First-principles data

GGA-PBEsol predicts that Cu4Ni3 in C2/m, No. 12 has a V/N of 10.9 Å^3/atom.
PBE0 predicts that cubic GeO3Ti has a calculated band gap of 3.86 eV.
vdW-DF2 gives Ag3SI in R32 a V/N of 27.3 Å^3/atom. As measured, Ag3SI (R3) has a volume of 23.06 Å³/atom (diffraction).
r²SCAN predicts that Ca3Ga8 in Immm, No. 71 (+2% biaxial (001) strain at constant perpendicular cell length) has a density of states within about 0.4 eV of the Fermi energy of 0.320 states/eV per atom, an elastic strain energy of 6.679 meV per atom and an average in-plane stress (σxx + σyy)/2 (tensile > 0) of 2.314 GPa.
r2SCAN+rVV10 predicts that CoGe in Pm-3m, No. 221 has a magnetization M of 0.46 μ_B/atom.
LDA gives CrSi2 in P6422, No. 181 a directionally averaged hole effective mass (harmonic mean) of 1.013 m_e. In experiments on it, the hole mass is 3.2 m_e (C40, density-of-states).
GGA-PBEsol gives LaNaSe8W2 in I-4, No. 82 a calculated density of 5.881 g/cm³, an average distance from each atom to its closest neighbor of 2.450 angstrom, a cell parameter a of 6.454 angstrom, a c-axis length of 15.75 angstrom and an average Na-site bond length (8 nearest neighbors) of 3.136 angstrom.
GGA-PBE predicts that Si3Sn in P3m1, No. 156 (at a pressure of 1.5 GPa) has a calculated band gap of 0.00 eV.
LDA predicts that As2Pd2Sr in I4/mmm, No. 139 (at a pressure of 4 GPa) has a lowest optical phonon frequency at Γ (imaginary shown as negative) of 43.85 cm⁻¹.
GGA-PBEsol gives Hf3ZrO8 in P-42m (-3.6% biaxial strain in the (001) plane, other dimensions held) an average distance from each atom to its closest neighbor of 2.028 angstrom, a smallest first-neighbour distance of zirconium of 2.048 angstrom and a largest Zr–ligand distance in the first coordination shell of 2.048 angstrom.
mBJ gives Na2CO3 in C2/m (+3% uniaxial strain along [001], other dimensions held) an electron band mass of 3.55 m_e.
LAK predicts that CoNi2Pt in C2/m, No. 12 has a density of states within about 0.2 eV of the Fermi energy of 0.799 states/eV per atom, a mean carrier speed at the Fermi energy of 3.468 10⁵ m/s, a spin polarization near the Fermi level of -65.00 % and a max. atomic spin moment ms of 2.123 μB.
r²SCAN gives MnFe3 in Pmm2 an E_f of 0.59 eV per atom.
GGA-PBEsol predicts that OsSb2 in Pnnm (remark: without LO-TO splitting) has a highest-frequency Γ mode without LO–TO splitting of 233 cm⁻¹.
GGA-PBEsol gives an ultrathin sheet of Hf3SSe7V (lattice parameters set to Hf3ZrSSe7 values) a density of states within about 0.2 eV of the Fermi energy of 0.474 states/eV per atom, a spin polarization near the Fermi level of 88.92 % and a max. atomic spin moment ms of 1.179 μB.
GGA-PBEsol gives Pb3HgS4 in R-3m an E_f of -0.42 eV per atom.